Calculated properties

Q: What does DFT-PBE give for Li2TaNbO6 (C2/c, no. 15)?
A: The hole effective mass (harmonic mean over directions) is 1.637 m_0.

Task: estimate the DFT-PBEsol result for B-Nb2O5 (C2/c, no. 15) (+1.6% uniaxial strain along [010]).
Answer: hole effective mass (harmonic mean over directions) 2.719 m_0, E_strained − E_unstrained 1.406 meV atom⁻¹ and σ (uniaxial, tension positive) 2.343 GPa

Q: What does LAK give for Lu2GaAlO6 (Cm) (remark: doubtful)?
A: The hole effective mass (harmonic mean over directions) is 1.775 m_0.

Task: estimate the WC result for MgCd3S4 (Amm2, no. 38).
Answer: hole effective mass (harmonic mean over directions) 0.431 m_0

Q: What does AM05 give for defect chalcopyrite ZnGa2S4 (I-4) (+2% biaxial strain in the (001) plane, other dimensions held)?
A: The hole effective mass (harmonic mean over directions) is 0.484 m_0, the E_strained − E_unstrained is 4.647 meV atom⁻¹ and the average in-plane stress (σ_xx + σ_yy)/2 (tensile > 0) is 1.810 GPa.

Q: What does DFT-PBE give for SnSi3O8 (C2/m, no. 12) (+1% biaxial strain in the (100) plane, other dimensions held)?
A: The hole effective mass (harmonic mean over directions) is 1.391 m_0, the E_strained − E_unstrained is 3.201 meV atom⁻¹ and the average in-plane stress (σ_xx + σ_yy)/2 (tensile > 0) is 6.128 GPa.

Task: estimate the DFT-PBEsol result for monoclinic NaOH (P21/m) (+2.25% biaxial strain in the (010) plane) (remark: doubtful).
Answer: hole effective mass (harmonic mean over directions) 1.297 m_0

Q: What does DFT-PBEsol give for Tl3SbS3 (R3m, no. 160) (+6.75% shear strain between [0001] and [1-100])?
A: The hole effective mass (harmonic mean over directions) is 0.318 m_0, the E_strained − E_unstrained is 3.181 meV atom⁻¹ and the shear stress is 0.548 GPa.
As measured, unstrained Tl3SbS3 (R3m) has a hole mass of 0.88 m_e (heavy holes, 10 K, from exciton line shapes in wavelength-modulated reflection).

Task: estimate the PBE+U result for TiSnSi2O8 (Immm, no. 71).
Answer: hole effective mass (harmonic mean over directions) 1.623 m_0

Task: estimate the SCAN result for K2TeOF4 (Cmcm) (remark: doubtful).
Answer: hole effective mass (harmonic mean over directions) 6.449 m_0

Task: estimate the DFT-PBEsol result for ZrTiO4 (C2/m) (remark: doubtful).
Answer: hole effective mass (harmonic mean over directions) 2.208 m_0

Task: estimate the DFT-r2SCAN result for KBiHf2O6 (Pmm2, no. 25) (+1.5% uniaxial strain along [010]) (remark: doubtful).
Answer: hole effective mass (harmonic mean over directions) 1.734 m_0